Computed values

orthorhombic K4Li2AsP (Amm2, No. 38) (under biaxial strain of +1.5% in the (001) plane) was studied in optB88-vdW, where its volume per atom equals 29.9 Å^3/atom.
monoclinic VRuS4 (P21/c, No. 14) (at p = 5 GPa) was studied in PET-OMat-S (machine-learned potential), where its volume per atom equals 15.3 Å^3/atom.
Within MACE-MPA-0+D3(BJ) (machine-learned potential), trigonal HgZnS2 (P3m1, No. 156) is found to have a bulk modulus K of 63 GPa.
monoclinic CaSn2CdO4 (Pm, No. 6) (at p = 3 GPa) was studied in LDA, where its a-axis lattice constant equals 4.942 angstrom, its cell parameter along the b axis equals 3.573 angstrom, its unit cell dimension c equals 7.665 angstrom, its mass density equals 5.702 g/cc, its average nearest-neighbor distance ⟨dNN⟩ equals 2.109 angstrom and its d_min(O–first shell) equals 2.025 angstrom.
tetragonal ScInAl2N4 (I-4, No. 82) (under biaxial strain of -3% in the (001) plane) was studied in PBEsol, where its volume per atom equals 12.2 Å^3/atom.
Within PBE0, wurtzite lithium chloride (-0.8% axial strain in the [0001] direction) is found to have a calculated smallest direct gap of 8.014 eV. Measurements on unstrained LiCl (NaCl structure, Fm-3m) find a band gap of 9.5 eV (approximate value).
Within r²SCAN, cubic PdAl (Pm-3m, No. 221) (keeping the PdCu lattice) is found to have a bulk modulus K of 234 GPa.
Within r²SCAN, tetragonal SnGe (I-4m2, No. 119) is found to have a volume per atom of 28.9 Å^3/atom.
FeCoNi2B4 (Pm) was studied in SevenNet-l3i5 (machine-learned potential) (remark: without LO-TO splitting), where its maximum zone-center phonon frequency (no LO-TO splitting) equals 676 cm-1.
Within PBE, tetragonal FePd6In (P4/mmm, No. 123) (keeping the FePd6Au lattice) is found to have an average DOS within approximately ±0.2 eV of the Fermi level of 0.711 states/eV per atom, a spin polarisation of the electronic states near the Fermi level of -18.62 % and a maximum atom-resolved spin moment of 3.354 μB.
trigonal Mg2SSe (P3m1, No. 156) was studied in MS2 (remark: doubtful: it includes the strain energy of another functional's geometry), where its E_form equals -1.45 eV atom⁻¹.
rhombohedral tin(II) iodide (SnI2) (R-3m, No. 166) was studied in rVV10 (remark: without LO-TO splitting), where its maximum zone-center phonon frequency (no LO-TO splitting) equals 144 cm-1.
Within PET-OMat-S+D3(BJ) (machine-learned potential), rhombohedral InAlSb2 (R3m, No. 160) is found to have an E_form of -0.03 eV atom⁻¹.
Within HSE06, chalcopyrite copper indium diselenide (I-42d, No. 122) (remark: doubtful: the step to a band edge, which was taken from another method's bands, may not hold here) is found to have a calculated smallest direct gap of 0.774 eV. In experiments on it, the band gap is 1.02 eV (chalcopyrite, approximate).
zinc-blende boron nitride was studied in PBEsol, where its conduction-band effective mass equals 0.38 m₀.
monoclinic AlGa2N3 (Cc, No. 9) (-1% axial strain in the [100] direction) was studied in PBEsol, where its a-axis lattice constant equals 5.404 angstrom, its cell parameter along the b axis equals 9.487 angstrom, its unit cell dimension c equals 5.448 angstrom, its mass density equals 5.241 g/cc, its average nearest-neighbor distance ⟨dNN⟩ equals 1.905 angstrom and its d_min(Ga–first shell) equals 1.939 angstrom.
Within PBE, orthorhombic strontium titanate (SrTiO3) (Amm2, No. 38) (-1.5% axial strain in the [001] direction) is found to have a volume per atom of 12.2 Å^3/atom. Experiment gives unstrained SrTiO3 (Pm-3m) a volume of 11.91 Å³/atom (diffraction).
Within PBEsol, tetragonal Cs2Cu2TiSe4 (P42/mcm, No. 132) (at p = 2 GPa) is found to have a dilatation ΔV/V of -5.221 %.
orthorhombic Ba2BiTaO6 (Pmm2, No. 25) was studied in LAK (remark: doubtful), where its harmonic mean of the directional hole effective masses equals 1.050 m₀.
Zr6CN3 (R3) was studied in PET-OMAD-S (machine-learned potential), where its bulk modulus K equals 176 GPa.
Within HSE06@PBE, tetragonal Zn2SSe (P-4m2, No. 115) is found to have a calculated smallest direct gap of 2.744 eV.
Within r²SCAN, cubic K2TaNbO6 (Fm-3m, No. 225) is found to have a volume per atom of 12.7 Å^3/atom.
Within LDA, SnC2O6 (C2) is found to have a harmonic mean of the directional hole effective masses of 2.027 m₀.
β-H2CdO2 (under biaxial strain of -0.8% in the (0001) plane) was studied in LDA, where its lowest optical-branch frequency at the BZ center (negative for an imaginary mode) equals 269.4 cm-1.
LaScO3 (C2/m) (-1% biaxial strain in the (100) plane) was studied in MACE-MPA-0 (machine-learned potential), where its volume per atom equals 16.4 Å^3/atom. As measured, unstrained LaScO3 (Pnma) has a volume of 13.31 Å³/atom (diffraction).
Within PBEsol, RbMgBi (P4/nmm) (on the lattice of KMgBi) is found to have a conduction-band effective mass of 0.07 m₀.
Within PET-OMat-S (machine-learned potential), MnFe4Pt2Pd3 (Pm) is found to have an E_form of -0.16 eV atom⁻¹.
Within PBE+U, tetragonal Nd2NiO4 (I4/mmm, No. 139) (at p = 9 GPa) (remark: not the ground state) is found to have a maximum atom-resolved spin moment of 2.864 μB. As measured, Nd2NiO4 (P42/ncm) has an ordered moment of 3.2 μB (for Nd, at 1.5 K, by neutron diffraction, on a polycrystal).
Within GFN1-xTB (tight binding), orthorhombic In8N7As (Fmm2, No. 42) is found to have a bulk modulus K of 72 GPa.
monoclinic Sc2InAlN4 (C2/m, No. 12) was studied in PBE, where its d_min(In–first shell) equals 2.273 angstrom and its maximum first-shell In–neighbour separation r_max equals 2.304 angstrom.
AgS (C2/c) (-2.4% biaxial strain in the (001) plane) was studied in PBEsol, where its average DOS within approximately ±0.2 eV of the Fermi level equals 0.365 states/eV per atom, its avg. Fermi velocity vF equals 5.864 10⁵ m/s, its E_strain equals 4.426 meV atom⁻¹ and its average in-plane stress (tensile positive) equals -1.486 GPa.
cubic Cs2AgYCl6 (Fm-3m, No. 225) was studied in PBEsol, where its volume per atom equals 29.5 Å^3/atom.